DFT results

PET-OMAD-S (machine-learned potential) predicts that IrCoSi2 [P21] (+2.4% uniaxial strain along [001]) has a V/N of 12.0 Å³/atom.
rev-vdW-DF2 gives 2H-WSe2 a V/N of 20.6 Å³/atom. Experimentally, it has a volume of 20.15 Å³/atom (diffraction).
DFT (r2SCAN) gives Hf2ZrTiO8 [Cm] ((010) biaxial strain, ε = -1%) a V/N of 13.2 Å³/atom.
DFT-PBEsol gives AlInGa2As4 [P-4m2] (uniaxial [110] strain of -1.5%) a V/N of 24.1 Å³/atom.
DFT (r2SCAN) predicts that NaLaSn2O6 [I-42m] has a V/N of 12.9 Å³/atom.
DFT-PBE gives Ti3B2Si [P63/mmc] a V/N of 13.2 Å³/atom.
DFT (LDA) predicts that Mo3VS8 [Imm2] (uniaxial [001] strain of +1%) has a V/N of 16.7 Å³/atom.
GFN1-xTB (tight binding) predicts that Sn5Ge6Si3 [R3m] ((0001) biaxial strain, ε = -1.5%) has a V/N of 26.2 Å³/atom.
DFT-PBEsol gives Li4SiCS6 [C2] a V/N of 18.5 Å³/atom.
SevenNet-l3i5 (machine-learned potential) gives Mg2PtZn [P4/mmm] (remark: doubtful: it relaxed to a cell whose proportions differ from the given one's by over 8%) a V/N of 16.9 Å³/atom.
PET-OMat-S (machine-learned potential) gives Sc3PbC [Pm-3m] a V/N of 19.0 Å³/atom.
MACE-MPA-0 (machine-learned potential) gives layered LiCoO2 [R-3m] a V/N of 8.5 Å³/atom. In the lab, it shows a volume of 8.04 Å³/atom (298 K, diffraction).
GFN1-xTB (tight binding) gives SiGe [Cm] a V/N of 23.1 Å³/atom.
PET-OMat-S (machine-learned potential) gives Mn3Ru3Sn2 [P4mm] a V/N of 15.2 Å³/atom.
DFT-PBEsol gives RbYOTe [Pmm2] ((001) biaxial strain, ε = -2.25%) a V/N of 32.2 Å³/atom.
DFT-PBE gives RbLiNb2O6 [R32] a V/N of 12.7 Å³/atom.
DFT-PBEsol predicts that HfZr3Ti2N6 [Amm2] ((001) biaxial strain, ε = +3%) has a V/N of 11.6 Å³/atom.
rigid-ion Morse (force field) predicts that GeSiO4 [P63mc] (P = 10 GPa) has a V/N of 17.6 Å³/atom.
revTPSS gives rock-salt InAs [Fm-3m] a V/N of 22.7 Å³/atom. Experimentally, InAs (F-43m) has a volume of 27.79 Å³/atom (diffraction).
DFT (r2SCAN) predicts that SnSi3Ge4 [Pmm2] (+2% biaxial strain in the (001) plane) has a V/N of 23.6 Å³/atom.
r2SCAN+rVV10 predicts that SnPtS3Se [P3m1] ((0001) biaxial strain, ε = -2.4%) has a V/N of 21.3 Å³/atom.
AM05 predicts that LuTaO4 [P-4m2] has a V/N of 10.9 Å³/atom. When LuTaO4 (P2/c) is measured, the volume is 11.92 Å³/atom (diffraction).
AM05 predicts that CdMgS2 [R3m] ((0001) biaxial strain, ε = +0.5%) has a V/N of 24.4 Å³/atom.
DFT-PBEsol predicts that Ta2PdCoSi4 [Pm] (P = 3 GPa) has a V/N of 13.9 Å³/atom.
MACE-MPA-0 (machine-learned potential) gives ScNbC2 [R-3m] (-0.5% biaxial strain in the (0001) plane) a V/N of 11.9 Å³/atom.
PBE+D3(BJ) gives In3TeSeS [Cm] (P = 4.5 GPa) a V/N of 27.0 Å³/atom.
GFN1-xTB (tight binding) predicts that Ga2Al2P3As [Pm] ((100) biaxial strain, ε = +2.4%) has a V/N of 22.8 Å³/atom.
PET-OMAD-S+D3(BJ) (machine-learned potential) predicts that In3GaSe4 [P3m1] has a V/N of 26.1 Å³/atom.
CHGNet 0.3.0 (machine-learned potential) predicts that Mg2Cd4ZnHgTe8 [Imm2] (+1% biaxial strain in the (001) plane) has a V/N of 35.0 Å³/atom.
DFT (r2SCAN) gives BaSrF2Cl2 [Imma] (uniaxial [001] strain of +0.75%) a V/N of 21.7 Å³/atom.
DFT-PBEsol predicts that CoAu2CuSn4 [P2/m] (uniaxial [001] strain of -0.75%) has a V/N of 19.5 Å³/atom.
DFT-PBE gives Y2Sc3InN6 [Cm] a V/N of 12.8 Å³/atom.